First-principles data

ReRh2 (Cmcm, #63), -1% biaxial strain in the (010) plane by BEEF-vdW -> calculated band-gap energy 0.00 eV
TiTaW2 (Pmmm) by HSE06 -> ΔEf 0.03 eV/atom
Al5NiSc3 (P-62m, #189), on the lattice of La3NiAl5 by PBEsol -> density of states N(E) averaged over approximately EF ± 0.2 eV 0.454 states/eV per atom
Zn3CdO2S2 (C2), +2% biaxial strain in the (001) plane by HSE06 -> calculated band-gap energy 2.06 eV
CdF6Si (R-3, #148) by PBEsol -> elastic stiffness c33 68.23 GPa, elastic stiffness c44 38.61 GPa, isotropic Poisson ratio (VRH) 0.151, polycrystalline longitudinal sound velocity 3.567 km s⁻¹, S-wave velocity of the polycrystalline material 2.287 km s⁻¹, Debye temperature from elastic constants 321.5 K
BNiRh2Sc (P4/mmm, #123) by MS0 -> ΔEf -0.70 eV/atom
AlB4N5 (I-4m2), -2.25% biaxial strain in the (001) plane by PBEsol (remark: without LO-TO splitting) -> highest phonon wavenumber at q = 0 (without LO–TO splitting) 1229 cm^-1
Br3CdI3InTl (P1, #1) by optB88-vdW -> calculated band-gap energy 1.61 eV
Al4AsBi3 (Pmm2) by MACE-MPA-0 (machine-learned potential) -> Voigt–Reuss–Hill shear modulus 17.86 GPa, polycrystalline Young's modulus (Hill) 47.72 GPa, isotropic Poisson ratio (VRH) 0.336, polycrystalline longitudinal sound velocity 3.617 km s⁻¹, S-wave velocity of the polycrystalline material 1.797 km s⁻¹, Debye temperature from elastic constants 192.4 K
BaCoCuP2 (I-4m2, #119) by HSE06 (remark: without LO-TO splitting) -> highest phonon wavenumber at q = 0 (without LO–TO splitting) 351 cm^-1
cubic CaO3Si perovskite (Pm-3m, #221), -1% uniaxial strain along [001] by AK13 -> ε∞ (isotropic average) 3.480, zero-frequency electronic refractive index (directional average) 1.865, linear birefringence (e-ray index minus o-ray index) -0.005; vs experimental value: unstrained CaO3Si (wollastonite, P-1): refractive index = 1.632 (at 589 nm, single listed value), size of the birefringence = 0.014 (at 589 nm, gamma minus alpha)
Te2V (P-3m1, #164) by BEEF-vdW -> atomic volume 27.4 Å³ per atom; vs experimental value: Te2V (C2/m): volume = 24.47 Å³/atom (diffraction)
AsGa3N4 (R3m) by PBEsol -> lowest zone-center optical phonon frequency (negative if imaginary) -67.60 cm^-1
BPd2 (C2/m, #12) by PBEsol -> resistivity ρ at 300 K 14.6 uOhm cm
Pb2Rb2Se4Sr (C2/m, #12) by HSE06 -> lowest zone-center optical phonon frequency (negative if imaginary) 21.85 cm^-1
C3Mo4V2 (P31m, #157) by SevenNet-l3i5 (machine-learned potential) -> Voigt–Reuss–Hill shear modulus 78.84 GPa, polycrystalline Young's modulus (Hill) 211.0 GPa, elastic stiffness c11 317.1 GPa, elastic stiffness c12 131.8 GPa, elastic stiffness c13 182.0 GPa, elastic stiffness c33 349.8 GPa
BeCd3Se4 (P-43m, #215) by r2SCAN -> atomic volume 25.5 Å³ per atom
Z-phase CrNNb, +1% uniaxial strain along [001] by HSE06 -> lowest zone-center optical phonon frequency (negative if imaginary) 145.9 cm^-1
AlB2N3 (I-4m2, #119), at 3 GPa by PBEsol -> calculated smallest valence-to-conduction band gap at the same k-point 3.464 eV
Ag8Au2InSn (Cm, #8) by optB88-vdW -> density of states N(E) averaged over approximately EF ± 0.4 eV 0.285 states/eV per atom, ΔH_mix relative to AuAg4Sn (Amm2) and AuAg4In (Amm2) -0.041 meV/atom
CdHg3Zn2Se6 (P1) by r2SCAN (remark: doubtful: two programs disagree under PBEsol) -> atomic volume 26.9 Å³ per atom
Au2BaInSn (I-4m2, #119) by PBEsol -> lowest zone-center optical phonon frequency (negative if imaginary) 49.85 cm^-1, ρab (phonon-limited, 300 K) 17.97 uOhm cm, c-axis electron-phonon resistivity at 300 K 43.70 uOhm cm, electron-phonon coupling strength λ 0.478, 300 K electron mean free path 7.154 nm
Ga3AlAsP3 (Pmm2) by PBE0 -> calculated band-gap energy 2.72 eV
AuInGe2O6 (R3) by LDA -> density of states N(E) averaged over approximately EF ± 0.2 eV 0.294 states/eV per atom
Au5Sc (F-43m, #216) by LDA -> atomic volume 17.8 Å³ per atom
Bi2In2S5 (P-3m1, #164), on the lattice of In2Bi2Se5 by vdW-DF-C09 -> calculated band-gap energy 0.00 eV
ordered In0.5Al0.5S (I2_12_12_1, #24) by PBEsol -> crystallographic density Dx 3.377 g/cm3, mean distance to the closest neighbouring atom 2.366 Å, lattice constant a 5.989 Å, lattice constant b 6.998 Å, lattice parameter c 9.663 Å, average of the 2 shortest interatomic distances from the In site 2.812 Å
H4KNaRb2 (Cmmm, #65) by PET-OMAD-S (machine-learned potential) -> atomic volume 22.3 Å³ per atom
Al3BaPt (I4mm, #107), on the lattice of BaPtSi3 by PBEsol -> lowest zone-center optical phonon frequency (negative if imaginary) 77.05 cm^-1
CNTiV (R3m, #160), at 5 GPa by HISS -> atomic volume 8.8 Å³ per atom
KRbSe5 (Cm, #8) by HSE06 -> calculated band-gap energy 1.40 eV
Au5V (P4/mmm, #123) by MACE-MPA-0 (machine-learned potential) (remark: not the ground state) -> Voigt–Reuss–Hill shear modulus 27.80 GPa, polycrystalline Young's modulus (Hill) 77.94 GPa, elastic stiffness c11 181.1 GPa, elastic stiffness c12 96.96 GPa, elastic stiffness c13 117.3 GPa, elastic stiffness c33 162.2 GPa